Calculations on baddeleyite-type NbNO [P21/c] with HSE06+BSE yield a 589 nm refractive index with excitonic contributions included of 3.281.
Calculations on MgO [P3m1] (+1.2% shear deformation between [1-100] and [11-20]) with HSE06+BSE yield a 589 nm refractive index with excitonic contributions included of 1.792. Experiment gives unstrained MgO (Fm-3m) a refractive index of 1.735 (at 589 nm).
Calculations on two-layer pseudowollastonite (CaSiO₃) [C2/c] with HSE06+BSE yield a 589 nm refractive index with excitonic contributions included of 1.717. Experiment gives it a refractive index of 1.615 (α, pseudowollastonite).
Calculations on CsRbLi4Cl6 [C2/m] with G0W0+BSE yield a 589 nm refractive index with excitonic contributions included of 1.696.
Calculations on TlNbO₃ [P4mm] with evGW0+BSE yield a 589 nm refractive index with excitonic contributions included of 2.345.
With HSE06+BSE, we obtain for LuAlO₃ [R-3c] a 589 nm refractive index with excitonic contributions included of 2.036. In the lab, LuAlO3 (Pnma) shows a refractive index of 1.94 (single crystal, at 365 nm, Ce-activated).
Calculations on Ag₂AlGaO₄ [P-3m1] (superlattice, 1/1 stacking) with HSE06+BSE yield a 589 nm refractive index with excitonic contributions included of 2.485.
Calculations on gamma-Mg₂SiO₄ (+3% biaxial strain in (110), no Poisson relaxation) with HSE06+BSE yield a 589 nm refractive index with excitonic contributions included of 1.761. Experiment gives unstrained Mg2SiO4 (olivine) a refractive index of 1.651 (at 589 nm, mean index).